With DFT-LDA, we obtain for LiCdPTe4 [I-4] (-0.8% uniaxial strain along [110]) a cell volume per atom of 31 A^3/atom. With r2SCAN meta-GGA, we obtain for Ga2BiSbS4 [P2] a cell volume per atom of 22 A^3/atom. Calculations on RbBrF$_{2}$ [P6$_{3}$/mmc] (+2% biaxial strain in the (0001) plane) with GGA-PBEsol yield a cell volume per atom of 27 A^3/atom. Calculations on Ni$_{2}$Ag$_{2}$Zn [I4/mmm] with HSE06 hybrid DFT yield a cell volume per atom of 14 A^3/atom. With GFN1-xTB (tight binding), we obtain for ZrMoS$_{4}$ [Cm] (remark: doubtful: it relaxed to a cell whose proportions differ from the given one's by over 8%) a cell volume per atom of 19 A^3/atom. With r2SCAN meta-GGA, we obtain for Ag$_{2}$ZnGeTe$_{4}$ [I$\bar{4}$2m] a cell volume per atom of 31 A^3/atom. With r2SCAN meta-GGA, we obtain for InGa$_{3}$P$_{3}$As [R3m] (-1.5% biaxial strain in the (0001) plane) a cell volume per atom of 22 A^3/atom. Calculations on CdIn$_{4}$P$_{4}$S [R3m] with GGA-PBEsol yield a cell volume per atom of 25 A^3/atom. With r2SCAN+D3(BJ), we obtain for MoRu$_{7}$ [P$\bar{6}$m2] a cell volume per atom of 14 A^3/atom. Calculations on CsRb$_{3}$I$_{8}$ [Cm] with r2SCAN meta-GGA yield a cell volume per atom of 54 A^3/atom. Calculations on SiO2 [P6322] (+1.6% uniaxial strain along [0001]) with HSE06 hybrid DFT yield a cell volume per atom of 16 A^3/atom. Measurements on unstrained SiO2 (P3221) find a volume of 12.58 Å³/atom (298 K, diffraction). With vdW-DF-cx, we obtain for PtGe [P213] a cell volume per atom of 16 A^3/atom. When PtGe (Pnma) is measured, the volume is 16.14 Å³/atom (diffraction). Calculations on ZnLi$_{2}$SiS$_{4}$ [Pmn2$_{1}$] with SevenNet-l3i5 (machine-learned potential) yield a cell volume per atom of 20 A^3/atom. Calculations on IrAlF$_{6}$ [R$\bar{3}$] with HSE06 hybrid DFT yield a cell volume per atom of 12 A^3/atom. With GGA-PBEsol, we obtain for La2Ag3AuSi4 [C222] (at 4.5 GPa) a cell volume per atom of 18 A^3/atom. With r2SCAN meta-GGA, we obtain for CdO [P6$_{3}$mc] a cell volume per atom of 16 A^3/atom. Experimentally, CdO (Fm-3m) has a volume of 12.94 Å³/atom (diffraction). With rev-vdW-DF2, we obtain for Mo$_{2}$Rh [Fd$\bar{3}$m] a cell volume per atom of 16 A^3/atom. Calculations on TiMoGeC$_{3}$ [P3m1] (-1.6% biaxial strain in the (0001) plane) with GGA-PBEsol yield a cell volume per atom of 12 A^3/atom. Calculations on TaTi$_{5}$C$_{3}$ [P31m] with PET-OMAD-S (machine-learned potential) yield a cell volume per atom of 13 A^3/atom. With vdW-DF2, we obtain for wurtzite AlN (-2.4% biaxial strain in the (11-20) plane) a cell volume per atom of 11 A^3/atom. As measured, unstrained AlN (P63mc) has a volume of 10.43 Å³/atom (diffraction). With r2SCAN+SOC, we obtain for Ta$_{2}$MoSi [Ama2] a cell volume per atom of 16 A^3/atom. Calculations on MgZnO2 [P4/nmm] (at 3 GPa) with PBEsol+U yield a cell volume per atom of 9 A^3/atom. With r2SCAN meta-GGA, we obtain for Ti$_{3}$VAl$_{2}$N$_{2}$ [P3m1] a cell volume per atom of 13 A^3/atom. Calculations on In$_{4}$As$_{3}$Bi [P$\bar{4}$3m] with GFN1-xTB (tight binding) yield a cell volume per atom of 31 A^3/atom. With PET-OMat-S+D3(BJ) (machine-learned potential), we obtain for BeZnS$_{2}$ [P$\bar{4}$m2] a cell volume per atom of 17 A^3/atom. With DFT-LDA, we obtain for NaLi3S2 [P-4m2] a cell volume per atom of 17 A^3/atom. Calculations on A15 Nb$_{3}$Ir with OFR2 yield a cell volume per atom of 17 A^3/atom. When it is measured, the volume is 16.89 Å³/atom (diffraction). With r2SCAN meta-GGA, we obtain for RbNa$_{2}$H$_{3}$ [Immm] (+0.75% uniaxial strain along [001]) a cell volume per atom of 18 A^3/atom. With CHGNet 0.3.0 (machine-learned potential), we obtain for TaMo4 [I4/m] (+3.6% biaxial strain in the (001) plane) a cell volume per atom of 17 A^3/atom. Calculations on AuSnSb [F-43m] with MS-B86bl yield a cell volume per atom of 26 A^3/atom. With HSE06 hybrid DFT, we obtain for Ti$_{2}$Co$_{2}$Cu [Immm] a cell volume per atom of 13 A^3/atom. With r2SCAN meta-GGA, we obtain for B-Ta$_{2}$O$_{5}$ [C2/c] a cell volume per atom of 12 A^3/atom. Experimentally, Ta2O5 (Pmmm) has a volume of 12.73 Å³/atom (diffraction).